TiO (P-6m2), (11-20) surface, 8.4 Å film by DFT (PBEsol) → surface energy σ 2.5 J m⁻²
InGaAs2 (Cm) by hybrid DFT (HSE06) → calculated energy gap 0.5 eV [observed: Ga0.5In0.5As (alloy, F-43m): band gap 0.72 eV (polycrystal, 300 K, direct, n = 5e16 to 2.5e18 cm-3, photoconductivity)]
rhombohedral Y₂O₃(0001) (R3̄c), slab thickness = 10.1 Å by HSE06@PBE → calculated direct gap Eg,dir 3.946 eV [observed: bulk Y2O3 (Ia-3): band gap 5.6 eV (approximate value)]
monoclinic Al₂In₂GaAs₅ (Pm) by DFT (PBEsol) → density 4.866 g/cc, average nearest-neighbor distance ⟨dNN⟩ 2.492 Å, lattice parameter a 7.134 Å, cell parameter along the b axis 4.138 Å, c-axis lattice parameter 16.99 Å, β (conventional cell) 97.90 °
tetragonal CaMgF₄ (I4₁md) by DFT (PBE) → relative permittivity εr (electronic contribution, averaged over directions) 2.060, n∞ (orientational average) 1.435, ne − no 0.025
tetragonal InGa₂Sb₃ (I4̄m2), neutral V_Sb (next to 4 Ga), 30 atoms per supercell, pure elements as reference by WC (remark: doubtful: it includes the strain energy of another functional's geometry) → formation energy E_f 2.8 eV
monoclinic LuNbO₄(001) (P2₁), slab thickness = 5.3 Å by LAK → ionization potential (IP) 4.1 eV
trigonal Ga₄TeSe₃ (P3m1) by PBE+D3(BJ) → calculated maximum gap around the Fermi energy 0.489 eV, calculated E_gap (HOMO-LUMO) 0.489 eV
La3Sc, (0001) film, about 8 Å thick by DFT-LDA → DOS near EF (about ±0.2 eV) 2.065 states/eV per atom
LuVAs2Cl2 (Pm), sheet, 2 layers by PBE+D3(BJ) (remark: doubtful) → electron affinity (EA) 5.0 eV
hexagonal SiC(101̄0) (P6₃/mmc), slab thickness = 4.9 Å by DFT (PBEsol) → electron affinity (EA) 5.8 eV [observed: SiC (4H, P63mc): electron affinity 3.1 eV]
trigonal ZrSSe (P3m1), 2D sheet, 2L by HSE06@PBE (remark: doubtful) → electron affinity (EA) 4.8 eV
orthorhombic ZrTe₅ (Cmcm), 2D sheet, thickness 1 layer by DFT (r2SCAN) → vacuum work function 4.4 eV
trigonal InAl₃Ga₂As₆ (P3m1) by DFT (PBEsol) → density 4.587 g/cc, average nearest-neighbor distance ⟨dNN⟩ 2.473 Å, lattice parameter a 4.048 Å, mean interatomic distance between gallium and its 4 nearest neighbouring atoms 2.473 Å, mean interatomic distance between aluminum and its 4 nearest neighbouring atoms 2.468 Å
orthorhombic PdPtS₂ (Pmm2), Cu_Pt (site 2 of 2), 1 of 8 replaced by MACE-MPA-0 (machine-learned potential) → substitution energy 0.6 eV
monoclinic SnSi₄Ge₅ (Cm), neutral V_Si (site 3 of 4), 30-atom simulation cell by PW91 → DOS near EF (about ±0.4 eV) 0.210 states/eV per atom
rhombohedral ZnSiSb₂ (R3m) by DFT (PBEsol) → lattice parameter a 4.269 Å, c-axis lattice parameter 20.73 Å, density 5.133 g/cc, average nearest-neighbor distance ⟨dNN⟩ 2.575 Å, shortest nearest-neighbor distance 2.543 Å
orthorhombic W₃Ge₂Si₄ (Fmm2), neutral V_Si (next to 2 Ge, 3 Si and 5 W), 27 atoms per supercell, pure elements as reference by rSCAN (remark: doubtful: it includes the strain energy of another functional's geometry) → formation energy E_f 2.2 eV
cubic Cd₄Te₃Se (P4̄3m) by HSE06@PBE → calculated energy gap 1.3 eV
2H-TaS2 (P63/mmc), sheet, 4 layers by PBE+D3(BJ) → average nearest-neighbor distance ⟨dNN⟩ 2.469 Å, geometric thickness (center to center of the outermost atoms) 21.19 Å, average interlayer spacing 6.014 Å
B20 CoSi(001), slab thickness = 8.9 Å by rVV10 → vacuum work function 4.7 eV [observed: CoSi (P213): work function 4.87 eV (polycrystal)]
tetragonal TaP(110) (I4₁md), slab thickness = 4.7 Å by DFT (PBEsol) (remark: doubtful: it includes the strain energy of another functional's geometry) → surface energy σ 2.3 J m⁻²
monoclinic SiGe (Cm), neutral V_Si (site 3 of 5), 30-atom simulation cell by DFT (r2SCAN) (remark: doubtful: the moment doesn't fit the electron count, so bands are partly filled on this k-mesh) → net spin magnetisation per cell 0.512 μ_B, largest local spin magnetic moment μ_spin 0.109 μ_B
CdSnF6 (R-3), neutral Sn-on-Cd antisite, 32-atom cell by DFT (PBE) → average nearest-neighbor outward relaxation at the defect site 0.097 Å, largest host-atom relaxation distance 0.157 Å
tetragonal Pb₂TiNbO₆ (P4/mmm), neutral Hᵢ, 30 atoms per supercell, pure elements as reference by SevenNet-l3i5 (machine-learned potential) → formation energy E_f 1.2 eV
wurtzite GaSb (P63mc), (10-10) surface, 7.5 Å film by DFT-LDA → ionization potential (IP) 4.7 eV [observed: GaSb (F-43m): ionisation energy 4.8 eV (photoemission threshold)]
trigonal CSi₃ (P3m1), neutral V_Si (next to 1 C), 36-atom simulation cell by DFT (PBEsol) → largest host-atom relaxation distance 0.493 Å
orthorhombic Sn₃GeO₈ (Cmmm), neutral V_Sn (site 2 of 2), 24-atom simulation cell by DFT (PBEsol) → calculated maximum gap around the Fermi energy 1.149 eV, calculated E_gap (HOMO-LUMO) 0.000 eV
hexagonal NaSnP (P6₃mc), Al_Sn, 1 of 8 replaced by r²SCAN+rVV10 → calculated maximum gap around the Fermi energy 0.374 eV, calculated E_gap (HOMO-LUMO) 0.000 eV [observed: undoped NaSnP (P63mc): optical gap 0.95 eV (from a Tauc plot for an indirect gap, at an unstated temperature, by diffuse reflectance)]
hexagonal La₂O₃ (P3̄m1), neutral V_La, +1% biaxial strain in the (0001) plane, 30-atom supercell by DFT (PBE) (remark: doubtful) → net spin magnetisation per cell 2.994 μ_B
MoSe₂, P_Se in a sheet, x_P = 12.5% by DFT (PBE) (remark: doubtful) → vacuum work function 5.4 eV
orthorhombic PtNiGe₂(100) (Pmn2₁), slab thickness = 7.1 Å by DFT-LDA → surface energy σ 1.6 J m⁻²